Calculated properties

[DFT-HSE06] Ga5AlNP5 [Pm, no. 6], neutral Vac_Ga (site 5 of 5), supercell size: 24 atoms (remark: doubtful: the moment doesn't fit the electron count, so bands are partly filled on this k-mesh): calculated gap between filled and empty levels = 0.000 eV, net spin moment of the cell = 1.5 μB, largest spin moment on one atom = 0.323 μB
[DFT-HSE06] Ti4W [P21/m] (remark: doubtful: it includes the strain energy of another functional's geometry): formation energy = 0.08 eV per atom
[DFT-r2SCAN] BeCdGeO4 [I-4], In substituting for Ge, 1 in 5: substitution energy = 3.74 eV
[DFT-PBEsol] Nb2RhCo [P4/mmm], neutral Nb-on-Co antisite, 32-atom cell, from the pure elements (remark: doubtful): formation energy = 1.02 eV
[DFT-r2SCAN] ordered Ba0.5Ca0.5Pd5 [Pmmm, no. 47], neutral Vac_Pd (site 4 of 5), supercell size: 24 atoms: density of states within about 0.4 eV of the Fermi level = 0.845 states/eV per atom
[PET-OMat-S (machine-learned potential)] BeB2C2 [Pmmn, no. 59], neutral Li_i, relative to the pure elements, supercell of 40 atoms: formation energy = -0.36 eV
[vdW-DF-cx] intermetallic VPd5 [Cmmm, no. 65]: magnetic moment = 0.15 μB per atom
[DFT-r2SCAN] intermetallic SrAg2Zn [R3m, no. 160]: lattice constant a = 4.581 Å, lattice constant c = 16.09 Å
[DFT-HSE06] intermetallic BaPt4In6 [I-42m, no. 121], (001) face, film thickness 5.0 Å: work function = 4.00 eV
[SevenNet-l3i5+D3(BJ) (machine-learned potential)] AcSbOSe2 [P4/nmm, no. 129]: formation energy = -1.68 eV per atom
[DFT-r2SCAN] Cd2SPo [I-42d, no. 122], (110) face, film thickness 4.4 Å: electron affinity = 3.45 eV
[DFT-r2SCAN] intermetallic Sr6PtBi2 [P-62m, no. 189], K_Sr (11-fold site), 1 of 18 replaced: density of states within about 0.4 eV of the Fermi level = 0.555 states/eV per atom
[HSE12s] HZn2BO4 [P2_1, no. 4], Fe_Zn (site 2 of 2), 1 of 8 replaced: calculated widest gap near the Fermi level = 3.164 eV, calculated gap between filled and empty levels = 3.164 eV, net spin moment of the cell = 4 μB, largest spin moment on one atom = 3.528 μB; vs observed: undoped HZn2BO4 (P21): band gap 5.33 eV (powder, 295 K, diffuse reflectance)
[DFT-r2SCAN] ordered Sn0.375Ge0.625Se0.375Te0.625 [Pm, no. 6], Sb_Sn (site 3 of 3), 1 of 6 replaced: lattice constant a = 8.991 Å, lattice constant b = 4.185 Å, lattice constant c = 12.25 Å, mean distance from the doped site to its 6 nearest neighbours = 3.141 Å, change in volume per atom = -1.427 %
[AM05] intermetallic LaAuZn2In [I-4m2, no. 119], (100) face, film thickness 6.5 Å: work function = 3.22 eV
[DFT (LDA)] ordered In0.5Ga0.5Te, ultrathin sheet (remark: doubtful): ionization energy = 5.33 eV
[DFT-r2SCAN] chalcopyrite CuGaS2 [I-42d], Au substituting for Ga, 25% Au: lattice constant a = 5.305 Å, lattice constant c = 10.75 Å, mean distance from the doped site to its 4 nearest neighbours = 2.429 Å, change in volume per atom = 1.701 %
[DFT-PBEsol] intermetallic ScTaCo2Bi2 [Pmn2_1, no. 31], (100) face, film thickness 6.4 Å: surface energy = 1.66 J/m²
[PET-OMat-S (machine-learned potential)] strontium hafnium oxide SrHfO3 [R-3, no. 148], neutral Li_i, relative to the pure elements, supercell of 30 atoms: formation energy = -0.05 eV
[DFT-r2SCAN] ordered Ga0.25Al0.75P0.25Sb0.75 [R3m, no. 160], neutral Vac_Ga, relative to the pure elements, supercell of 32 atoms: formation energy = 3.40 eV
[DFT-r2SCAN] Mo2Ru4CuAl [R-3m], (11-20) surface, 10.6 Å film: mean distance to the nearest neighbour = 2.536 Å, distance between the film's outermost nuclei = 8.976 Å, shortest distance between two atoms = 2.476 Å
[DFT (LDA)] RbAgH2Br4 [I222] (remark: doubtful: it includes the strain energy of another functional's geometry): formation energy = -0.97 eV per atom
[DFT-r2SCAN] SrYAuSe3, (010) film, about 8 Å thick (on the ordered crystal's own axes), with S for the outermost Se: electron affinity = 3.40 eV
[MACE-MPA-0 (machine-learned potential)] intermetallic Mg4Ag3 [I4/mmm, no. 139]: shear modulus (Hill average) = 19.90 GPa, Young's modulus (Hill average) = 52.86 GPa, elastic constant C11 = 66.70 GPa, elastic constant C12 = 48.17 GPa, elastic constant C13 = 47.19 GPa, elastic constant C33 = 51.57 GPa
[r²SCAN+D3(BJ)] ordered In0.5Ga0.5S0.5Te0.5 [P-6m2, no. 187], Sb_Te, 1 of 8 replaced: lattice constant a = 3.917 Å, lattice constant c = 16.92 Å, mean distance from the doped site to its 3 nearest neighbours = 2.814 Å, change in volume per atom = -0.735 %
[HISS] Sc4SbTe3 [I4/mmm, no. 139], (100) face, film thickness 5.8 Å (remark: doubtful): density of states within about 0.2 eV of the Fermi level = 0.538 states/eV per atom
[PET-OMAD-S (machine-learned potential)] Cu4AlGa2BS8 [C2, no. 5]: formation energy = -0.60 eV per atom
[MS-PBEl] ordered In0.625Al0.375Sb [Cm, no. 8], neutral Vac_In (site 4 of 5), relative to the pure elements, supercell of 48 atoms (remark: doubtful: it includes the strain energy of another functional's geometry): formation energy = 2.06 eV
[r²SCAN+rVV10] intermetallic Sc4ZrRu5 [P4/mmm, no. 123]: formation energy = -0.62 eV per atom
[DFT-r2SCAN] barium strontium sulfide BaSr2S3 [Immm, no. 71], F_S (site 1 of 2), 1 of 15 replaced: lattice constant a = 4.338 Å, lattice constant b = 6.103 Å, lattice constant c = 13.12 Å, mean distance from the doped site to its 6 nearest neighbours = 3.112 Å, change in volume per atom = -1.821 %
[r²SCAN+D3(BJ)-ATM] potassium lithium iridium oxide KLi6IrO6 [R-3m, no. 166], neutral O_i, supercell size: 28 atoms: density of states within about 0.4 eV of the Fermi level = 0.168 states/eV per atom, spin polarisation near the Fermi level = -93.93 %, net spin moment of the cell = 4 μB, largest spin moment on one atom = 1.081 μB
[LDA+U] NaNpCO5 [Pmn2_1, no. 31]: magnetic moment = 0.25 μB per atom